Computed values

monoclinic ordered In0.5Ga0.5 [C2/m, No. 12]; RPBE; average DOS within approximately ±0.2 eV of the Fermi level 0.428 states/eV per atom; mean carrier speed at the Fermi energy 13.13 10⁵ m/s; energy per atom referenced to the CsCl-type structure 4.86 meV per atom
monoclinic Al3InZn2O8 [Cm, No. 8], -1.5% biaxial strain in the (010) plane; SevenNet-0 (machine-learned potential); strain energy 4.056 meV per atom; mean in-plane normal stress in the tension-positive convention -3.983 GPa
Fe6CoNi [P4/mmm]; MACE-MPA-0 (machine-learned potential); lowest Γ-point phonon frequency excluding acoustic modes (imaginary reported as negative) 144.4 cm-1
trigonal PbCdSbCl [P3m1, No. 156]; rev-vdW-DF2; average DOS within approximately ±0.2 eV of the Fermi level 0.354 states/eV per atom
4H-GeC, +2% biaxial strain in the (0001) plane, other dimensions held; GFN1-xTB (tight binding); lowest Γ-point phonon frequency excluding acoustic modes (imaginary reported as negative) 99.85 cm-1
tetragonal InLaSrO4 [I4mm, No. 107]; r²SCAN+rVV10 (remark: doubtful: it includes the strain energy of another functional's geometry); formation energy from the elements -2.87 eV/atom
cubic PrO2, at 12 GPa; DFT-PBEsol; cell volume per atom 12.1 Å3/atom [lab value: PrO2 (Fm-3m) at ambient pressure: volume 13.08 Å³/atom (diffraction)]
tetragonal Cu2CdMgO4 [P4mm, No. 99], at 5 GPa; r²SCAN+rVV10; unit-cell parameter a 3.849 Å; lattice parameter c 6.175 Å; density ρ 5.951 g/cm³; average nearest-neighbour interatomic distance 1.973 Å; distance from magnesium to the closest atom in its first coordination shell 1.927 Å; longest Mg–X distance (X = first-shell neighbor) 1.927 Å
monoclinic MoReO5 [Cc, No. 9], +2% biaxial strain in the (100) plane; DFT-PBE; cell volume per atom 12.2 Å3/atom
rhombohedral NaAgCl2 [R-3m, No. 166]; DFT-PBEsol; calculated lowest direct bandgap 2.477 eV
orthorhombic NiPtCoMn [Pmmm, No. 47]; DFT-PBE; average DOS within approximately ±0.2 eV of the Fermi level 1.089 states/eV per atom; spin polarisation near the Fermi level 32.92 %; largest local spin magnetic moment μ_spin 2.898 μB
orthorhombic AlIn2NAs2 [Imm2, No. 44], +2.4% shear strain between [001] and [010]; DFT (LDA); calculated band gap 0.00 eV